MoZnO4 (P-1) was studied in DFT (r2SCAN), where its theoretical band gap equals 3.90 eV. In the lab, it shows an optical gap of 3.96 eV (roughly, as the cut-off of a 2 mm thickness, at an unstated temperature, by optical transmission, on a single crystal).